Simulation summary

Q: What does AM05 give for Zr3TiWSi3 (P-6c2)?
A: The density of electronic states g(E) within roughly 0.4 eV on either side of the Fermi level is 0.609 states/eV per atom.

Q: What does LDA give for Mn5Te6 (R-3)?
A: The density of electronic states g(E) within roughly 0.4 eV on either side of the Fermi level is 0.988 states/eV per atom, the spin polarization P close to the Fermi level is -33.31 % and the maximum local spin moment is 3.167 μB.

Task: estimate the HSE result for a neutral silicon-site vacancy (V_Si) in Hf4CuSi (P4/mcc) (24-atom supercell).
Answer: density of electronic states g(E) within roughly 0.4 eV on either side of the Fermi level 0.813 states/eV per atom

Task: estimate the HSE result for aluminum substituting for gallium (Al_Ga) in CaMgGa2 (P4/mmm) (sublattice concentration 1/16).
Answer: density of electronic states g(E) within roughly 0.4 eV on either side of the Fermi level 0.281 states/eV per atom

Q: What does vdW-DF give for Ge5Si2C9 (Pm)?
A: The density of electronic states g(E) within roughly 0.4 eV on either side of the Fermi level is 0.168 states/eV per atom.

Task: estimate the LDA result for a neutral silicon-site vacancy (V_Si) (next to 4 Si, 2 Ti and 2 Zr) in ZrTiCu2Si4 (P4mm) (32-atom supercell).
Answer: density of electronic states g(E) within roughly 0.4 eV on either side of the Fermi level 0.445 states/eV per atom

Task: estimate the GGA-PBEsol result for iron substituting for nickel (Fe_Ni) (13-fold site) in Ni6Ge2Si (P-62m) (sublattice concentration 1/18).
Answer: density of electronic states g(E) within roughly 0.4 eV on either side of the Fermi level 0.542 states/eV per atom, spin polarization P close to the Fermi level -15.29 %, total spin magnetic moment of the cell 2.024 μB and maximum local spin moment 1.861 μB

Q: What does BLYP give for D03 Fe3Ge?
A: The density of electronic states g(E) within roughly 0.4 eV on either side of the Fermi level is 0.916 states/eV per atom, the spin polarization P close to the Fermi level is -13.05 % and the maximum local spin moment is 2.515 μB.
As measured, Fe3Ge (Pm-3m) has an ordered moment of 2.2 μB (for Fe, magnetization and Mossbauer spectroscopy).

Task: estimate the r²SCAN+SOC result for gallium substituting for aluminum (Ga_Al) in AuAl (Cmcm) (sublattice concentration 1/12).
Answer: density of electronic states g(E) within roughly 0.4 eV on either side of the Fermi level 0.246 states/eV per atom

Q: What does GGA-PBEsol give for a neutral tantalum-on-molybdenum antisite (Ta_Mo) (next to 4 Mo and 4 Ta) in TaNbMo2 (Pmmm) (32-atom supercell)?
A: The density of electronic states g(E) within roughly 0.4 eV on either side of the Fermi level is 0.731 states/eV per atom.

Q: What does HSE give for a neutral gold-site vacancy (V_Au) (site 4 of 7) in PdAu14In (Amm2) (32-atom supercell)?
A: The density of electronic states g(E) within roughly 0.4 eV on either side of the Fermi level is 0.229 states/eV per atom.

Q: What does rVV10 give for a neutral platinum-on-zirconium antisite (Pt_Zr) in ZrPt5As (P4/mmm) (28-atom supercell)?
A: The density of electronic states g(E) within roughly 0.4 eV on either side of the Fermi level is 0.457 states/eV per atom.

Task: estimate the GGA-PBEsol result for vanadium substituting for titanium in tistarite (Ti2O3) (sublattice concentration 1/16).
Answer: density of electronic states g(E) within roughly 0.4 eV on either side of the Fermi level 0.518 states/eV per atom, spin polarization P close to the Fermi level 5.22 %, total spin magnetic moment of the cell 1.911 μB and maximum local spin moment 1.387 μB

Q: What does LDA give for a neutral nitrogen-site vacancy (V_N) (next to 1 Nb and 3 Ta) in Ta3NbC2N2 (P3m1) (32-atom supercell)?
A: The density of electronic states g(E) within roughly 0.4 eV on either side of the Fermi level is 0.505 states/eV per atom.

Task: estimate the HSE result for L12 Pt3Al.
Answer: density of electronic states g(E) within roughly 0.4 eV on either side of the Fermi level 0.502 states/eV per atom

Q: What does HSE give for a neutral lanthanum-on-aluminum antisite (La_Al) in LaGa3Al (I4mm) (25-atom supercell)?
A: The density of electronic states g(E) within roughly 0.4 eV on either side of the Fermi level is 0.348 states/eV per atom.

Task: estimate the r²SCAN result for ThAsS (P4/nmm) (remark: doubtful).
Answer: density of electronic states g(E) within roughly 0.4 eV on either side of the Fermi level 0.365 states/eV per atom

Q: What does HSE give for a neutral Sb-on-Pd antisite (site 1 of 3) in Ba2MgPd4Sb3 (P-4m2) (40-atom cell)?
A: The density of electronic states g(E) within roughly 0.4 eV on either side of the Fermi level is 0.336 states/eV per atom.

Task: estimate the HSE result for Rh3NiAl4 (P4/mmm).
Answer: density of electronic states g(E) within roughly 0.4 eV on either side of the Fermi level 0.263 states/eV per atom

Task: estimate the r²SCAN result for copper substituting for zinc (Cu_Zn) in ZnInGeAs3 (Cm) (sublattice concentration 1/6).
Answer: density of electronic states g(E) within roughly 0.4 eV on either side of the Fermi level 0.144 states/eV per atom

Q: What does HSE06+D3(BJ) give for HfNbSn2S8 (P3m1)?
A: The density of electronic states g(E) within roughly 0.4 eV on either side of the Fermi level is 0.152 states/eV per atom.

Q: What does GGA-PBEsol give for manganese substituting for scandium (Mn_Sc) (site 2 of 5) in Sc12FeAl3 (P4/mmm) (sublattice concentration 1/24)?
A: The density of electronic states g(E) within roughly 0.4 eV on either side of the Fermi level is 1.279 states/eV per atom, the spin polarization P close to the Fermi level is -9.19 % and the maximum local spin moment is 2.933 μB.

Q: What does optB88-vdW give for selenium substituting for phosphorus (Se_P) (site 3 of 4) in Hf4Ni3P8 (P-4m2) (6.25% Se doping)?
A: The density of electronic states g(E) within roughly 0.4 eV on either side of the Fermi level is 0.425 states/eV per atom.

Task: estimate the LDA result for gallium substituting for cadmium (Ga_Cd) (next to 1 Se and 5 Te) in Cd2SeTe (P4/nmm) (25% Ga doping).
Answer: density of electronic states g(E) within roughly 0.4 eV on either side of the Fermi level 0.213 states/eV per atom

Q: What does N12 give for a neutral iridium-site vacancy (V_Ir) in IrRh7 (Fm-3m) (32-atom supercell)?
A: The density of electronic states g(E) within roughly 0.4 eV on either side of the Fermi level is 1.409 states/eV per atom.

Task: estimate the LDA result for Fe2Al3 (I4/mmm).
Answer: density of electronic states g(E) within roughly 0.4 eV on either side of the Fermi level 0.946 states/eV per atom and maximum local spin moment 0.000 μB

Task: estimate the GGA-PBEsol result for Mg2PtPd (Cmmm).
Answer: density of electronic states g(E) within roughly 0.4 eV on either side of the Fermi level 0.237 states/eV per atom

Q: What does HSE give for neutral interstitial oxygen (O_i) in BaRu2BP (I4mm) (25-atom supercell)?
A: The density of electronic states g(E) within roughly 0.4 eV on either side of the Fermi level is 0.202 states/eV per atom.

Q: What does BEEF-vdW give for ZrNbSn2Se8 (Pm)?
A: The density of electronic states g(E) within roughly 0.4 eV on either side of the Fermi level is 0.292 states/eV per atom.

Task: estimate the r²SCAN result for a neutral scandium-on-hafnium antisite (Sc_Hf) (next to 3 Hf, 1 Sc and 12 Zn) in ScHf3Zn8 (P3m1) (36-atom supercell).
Answer: density of electronic states g(E) within roughly 0.4 eV on either side of the Fermi level 0.793 states/eV per atom

Q: What does HISS give for ScInTe2 (R3m)?
A: The density of electronic states g(E) within roughly 0.4 eV on either side of the Fermi level is 0.136 states/eV per atom.

Q: What does GGA-PBEsol give for a neutral indium-on-lanthanum antisite (In_La) in La2Pt3InGa4 (P-4m2) (30-atom supercell)?
A: The density of electronic states g(E) within roughly 0.4 eV on either side of the Fermi level is 0.518 states/eV per atom.